Calculated properties

AuAlSSe in R3m; GGA-PBE; near-Fermi-level density of states (DOS, window half-width ≈ 0.2 eV): 0.214 states/eV per atom; average Fermi velocity: 4.407 10⁵ m/s
FeCoPd2B4 in Pm; LDA; density: 8.884 g cm⁻³; mean nearest-neighbour (NN) spacing: 1.960 Å; lattice parameter a: 3.950 Å; b-axis lattice constant: 3.032 Å; c-axis lattice parameter: 5.789 Å; β (conventional cell): 90.18 degrees
LaGaO3 in Pm-3m; GGA-PBE; energy difference ΔE with respect to the R-3c phase: 57.32 meV per atom
Ni4AgCuBi2 in Pm, fixed Ni4AgCuSn2 cell; GGA-PBE; near-Fermi-level density of states (DOS, window half-width ≈ 0.2 eV): 0.726 states/eV per atom
SnReSe2Te2 in Pm; LAK; calculated Eg: 0.00 eV
CoNiCu in I4mm, -2% biaxial strain in the (100) plane; EAM (force field); energy relative to the unstrained structure: 9.067 meV per atom; mean in-plane normal stress in the tension-positive convention: -6.628 GPa
TiNbAlC in P-3m1, ordering with P-3m1 symmetry, 0% of pairs unlike; r²SCAN; atomic volume: 14.2 Å^3/atom
Zr5AsPTe4 in R3m, (0001) biaxial strain, ε = -1%; PBE+D3(BJ); atomic volume: 22.7 Å^3/atom
LuGaAl2O6 in R3; SevenNet-0 (machine-learned potential); atomic volume: 10.2 Å^3/atom
HfWV2O8 in Pmmm; GGA-PBEsol; near-Fermi-level density of states (DOS, window half-width ≈ 0.4 eV): 0.486 states/eV per atom; DOS spin polarization near EF: 78.26 %
CdHfMoO6 in P312; LAK; heat of formation: -2.57 eV/atom
BiTaC2 in R3m; LDA (remark: without LO-TO splitting); highest-frequency Γ mode without LO–TO splitting: 752 cm-1
TaWCo6 in P4/mmm, -1.2% uniaxial strain along [110]; GGA-PBE (remark: doubtful); total magnetic moment per atom: 0.12 μB/atom
GeSi2O6 in C2, (001) biaxial strain, ε = -0.5%; HSE; calculated Eg: 6.82 eV
Si2CGe in Pmm2, +6.75% shear, axes [100] and [001]; GGA-PBE; near-Fermi-level density of states (DOS, window half-width ≈ 0.2 eV): 0.153 states/eV per atom; average Fermi velocity: 4.852 10⁵ m/s; energy relative to the unstrained structure: 21.45 meV per atom; shear stress: 6.284 GPa
sphalerite ZnSe; GW (G0W0 from PBE); calculated Eg: 2.10 eV [expt.: band gap = 2.58 eV (298 K, direct)]
Ba2LaCu3O7 in Pmmm, -2% biaxial strain in the (001) plane; r²SCAN; near-Fermi-level density of states (DOS, window half-width ≈ 0.4 eV): 0.294 states/eV per atom; mean in-plane normal stress in the tension-positive convention: -6.095 GPa
Pt in Im-3m; r²SCAN (remark: doubtful); near-Fermi-level density of states (DOS, window half-width ≈ 0.2 eV): 0.913 states/eV per atom; energy relative to hcp: 48.79 meV per atom
CuPt-ordered In2AsSb, +2.4% shear, axes [1-100] and [11-20]; LDA; energy relative to the unstrained structure: 1.284 meV per atom; shear stress: 0.578 GPa
tetragonal BaO2 in I4/mmm, +1% uniaxial strain along [100]; GLLB-SC (remark: doubtful); hole effective mass (harmonic mean over directions): 4.317 mₑ
ScTaO4 in C2/c; MACE-MPA-0+D3(BJ) (machine-learned potential); energy difference ΔE with respect to the P-4m2 phase: -77.99 meV per atom
AuAgSn2 in P-3m1; GGA-PBEsol; near-Fermi-level density of states (DOS, window half-width ≈ 0.2 eV): 0.345 states/eV per atom; average Fermi velocity: 10.92 10⁵ m/s
YGaSc2Al2N6 in C2, at 2 GPa; GLLB-SC; calculated Eg: 2.94 eV
GeC5 in P3m1; rSCAN; calculated Eg: 1.28 eV
antiperovskite Sr3PbO; MACE-MPA-0 (machine-learned potential); polycrystalline shear modulus in the Voigt-Reuss-Hill approximation: 33.66 GPa; aggregate Young's modulus Y (VRH): 80.70 GPa; elastic modulus C11: 81.30 GPa; elastic modulus C12: 26.30 GPa; elastic modulus C44: 38.53 GPa; Poisson's ratio (Voigt–Reuss–Hill average): 0.199
CaMgH4 in P21/m, -0.75% biaxial strain in the (010) plane; GGA-PBE (remark: without LO-TO splitting); highest-frequency Γ mode without LO–TO splitting: 1396 cm-1
c-BN, P = 4.5 GPa; PBE0; calculated Eg: 6.57 eV [expt.: BN (cubic, F-43m) at ambient pressure: band gap = 6.1 eV]
InGaSeTe in P-6m2, (0001) biaxial strain, ε = +1%; PET-OMat-S+D3(BJ) (machine-learned potential); atomic volume: 30.1 Å^3/atom
Fe3Sn in Fm-3m; GGA-PBE; total magnetic moment per atom: 1.62 μB/atom [expt.: Fe3Sn (P63/mmc): net moment = 1.7 μB/atom (at 2 K, by SQUID magnetometry, on a single crystal)]
CdHgSeTe in R3m, +1% biaxial strain in the (0001) plane; HSE06+D3(BJ); calculated Eg: 0.30 eV
TiRuO3 in R3c; RPBE; calculated Eg: 0.50 eV
Gd2O3 in P6/mmm; r²SCAN+rVV10; maximum local spin moment: 6.759 Bohr magnetons